{"formula": "tetragonal La3SrZn2", "sg": "P4/mmm", "case": "Mg_Zn, 1 in 8", "xc": "PET-OMat-S (machine-learned potential)", "substitution energy [eV]": 0.5}
{"formula": "trigonal Cu3Ni6SbSn2 (10-10)", "sg": "P-3m1", "case": "7.2 Å film", "xc": "r2SCAN+rVV10", "work function [eV]": 4.7}
{"formula": "orthorhombic CaHf2N4Sc", "sg": "Imma", "case": "V_Hf[0] (site 2 of 2), 32-atom cell", "xc": "r2SCAN", "N(E) within ~0.4 eV of E_F [states/eV per atom]": 0.094}
{"formula": "monoclinic ordered Ba0.5Sr0.5TaNO2", "sg": "Cm", "xc": "vdW-DF3-opt1", "remark": "doubtful: it includes the strain energy of another functional's geometry", "ΔH_mix relative to SrTaNO2 (Ima2) and BaTaNO2 (Ima2) [meV/atom]": 11.44}
{"formula": "orthorhombic CuO2Sr", "sg": "Cmmm", "xc": "HSE12s+SOC", "calculated band-gap energy [eV]": 0.0, "expt.": "CuO2Sr (Cmcm): optical gap 1.42 eV (roughly, for light polarised along the Cu–O chains, at 300 K, by optical absorption and photoreflectance, on a single crystal)"}
{"formula": "orthorhombic GaNi2Y2", "sg": "Immm", "xc": "r2SCAN", "cell volume per atom [Å^3/atom]": 18}
{"formula": "triclinic Pd3Se4", "sg": "P-1", "case": "S_Se (5-fold site), 1 in 20", "xc": "r2SCAN", "remark": "doubtful: it includes the strain energy of another functional's geometry", "substitution energy [eV]": 0.2}
{"formula": "orthorhombic KLiO (001)", "sg": "Cmce", "case": "6.4 Å film", "xc": "HSE06", "specific surface energy [J m⁻²]": 0.8}